HSE06 run on ordered Sn0.25Si0.75 (space group P-4m2, tetragonal), ε = +3% along [100], all other strain components zero finished: calculated direct gap E_g,dir = 0.764 eV
DD-RSH-CAM run on CaMg2As2O8 (space group P-3), on the lattice of CaMg2P2O8 finished: calculated direct gap E_g,dir = 8.847 eV
HSE06 run on lutetium oxysulfide (space group P6_3/mmc, hexagonal) finished: calculated direct gap E_g,dir = 4.081 eV [lab value: Lu2O2S (P-3m1): band gap = 4.48 eV (powder, diffuse reflectance)]
HSE06 run on SnCdS3 (space group Pnma, orthorhombic) finished: calculated direct gap E_g,dir = 0.674 eV
GW (G0W0 from PBEsol) run on MgCN2 (space group R-3m), +1% biaxial strain in the (0001) plane finished: calculated direct gap E_g,dir = 6.478 eV
SCAN0 run on Ga3BP4 (space group R3m, rhombohedral) finished: calculated direct gap E_g,dir = 2.479 eV
HSE06+D3 run on orthorhombic silicon disulfide (space group Ibam, orthorhombic) finished: calculated direct gap E_g,dir = 4.499 eV
DD-r2SCANH run on Sn3Pt2S8Se2 (space group P3m1), -1% uniaxial strain along [11-20] finished: calculated direct gap E_g,dir = 2.180 eV
evGW0@r2SCAN run on silver aluminium selenide (space group P3m1, trigonal), -0.75% axial strain in the [1-100] direction finished: calculated direct gap E_g,dir = 2.204 eV [lab value: unstrained AgAlSe2 (I-42d): band gap = 2.7 eV (powder, diffuse reflectance)]
DD-RSH-CAM run on B3NP2 (space group Imm2, orthorhombic), +3.6% axial strain in the [001] direction finished: calculated direct gap E_g,dir = 2.045 eV
HSE06 run on Cu2Rb2SeTe (space group P-6m2, hexagonal) finished: calculated direct gap E_g,dir = 0.776 eV
PBEsol run on Al2ScCNO (space group R-3m, rhombohedral), ε = +3% along [11-20], all other strain components zero finished: calculated direct gap E_g,dir = 0.712 eV
WC run on zinc-blende aluminum nitride, applied [001]–[110] shear of +3.6% finished: calculated direct gap E_g,dir = 3.970 eV [lab value: AlN (F-43m): smallest direct gap = 5.93 eV (film, spectroscopic ellipsometry)]
mTASK run on In2BaO4 (space group Fd-3m, cubic), P = 1.5 GPa finished: calculated direct gap E_g,dir = 3.767 eV [lab value: In2BaO4 (monoclinic, P21/c) at ambient pressure: band gap = 2.8 eV (powder, diffuse reflectance)]
HSE06 run on La2Br4ICl (space group Amm2, orthorhombic), P = 4 GPa finished: calculated direct gap E_g,dir = 3.287 eV
r2SCAN0 run on Zn2Cd6Se5Te3 (space group P3m1, trigonal) finished: calculated direct gap E_g,dir = 1.817 eV